Calculated properties

In the lab, Ba4Ga4SnSe12 (P-421c) shows a = 13.607, c = 6.51 Å (tetragonal). At the HSEsol level, Ba4Ga4SnSe12 in P-42_1c shows a lattice constant a of 13.617 Å and a lattice constant c of 6.443 Å.
In experiments on TiPd (Pmma), a = 4.56 Å (powder, X-ray diffraction, on the paper's own axes). According to HSEsol, B19 TiPd in Pmma has a lattice constant a of 4.476 Å, a lattice constant b of 2.797 Å and a lattice constant c of 4.817 Å.
According to r2SCAN+D4, full-Heusler Ru2TiGe has a volume of 13.7 Å³/atom.
In experiments on BaSe (Fm-3m), the formation enthalpy is -89 kcal/mol (298.15 K). According to LAK, rock-salt barium selenide in Fm-3m has an energy of formation of -2.33 eV/atom.
Experimentally, ZnCr2Se4 (Fd-3m) has an optical gap of 1.3 eV (spinel, 298 K). At the rVV10 level, spinel ZnCr2Se4 shows a calculated least direct gap of 0.19 eV.
When Hf (P63/mmc) is measured, the longitudinal speed of sound is 3671 m/s, the transverse speed of sound is 2000 m/s (hcp) and the Debye temperature is 252 K (99.96% purity). According to optB86b-vdW, α-hafnium has a longitudinal speed of sound of 3.73 km/s, a transverse speed of sound of 2.03 km/s and a Debye temperature of 241 K.
When NaF (Fm-3m) is measured, the zone-centre TO phonon is 238.9 cm⁻¹. According to LAK, rock-salt sodium fluoride has a TO phonon at Γ of 288 cm⁻¹.
Experiment gives ZrIr (Pm-3m) a volume of 18.26 Å³/atom (diffraction). At the revPBE+D3 level, B2 ZrIr shows a volume of 17.3 Å³/atom.
At the PBE level, hexagonal Mn3Ge in P6_3/mmc shows a volume of 12.1 Å³/atom.
In the lab, CsDyCdSe3 (Cmcm) shows a volume of 31.00 Å³/atom (153 K, diffraction). At the PBE0 level, CsDyCdSe3 in Cmcm shows a volume of 32.2 Å³/atom.
At the SCAN level, C15 HfV2 in Fd-3m shows a spin moment of V of 0.96 μB.
Experimentally, CrCl2 (Pnnm) has a volume of 22.88 Å³/atom (diffraction). At the vdW-DF-cx level, CrCl2 (chromous chloride) in Pnnm shows a volume of 21.7 Å³/atom.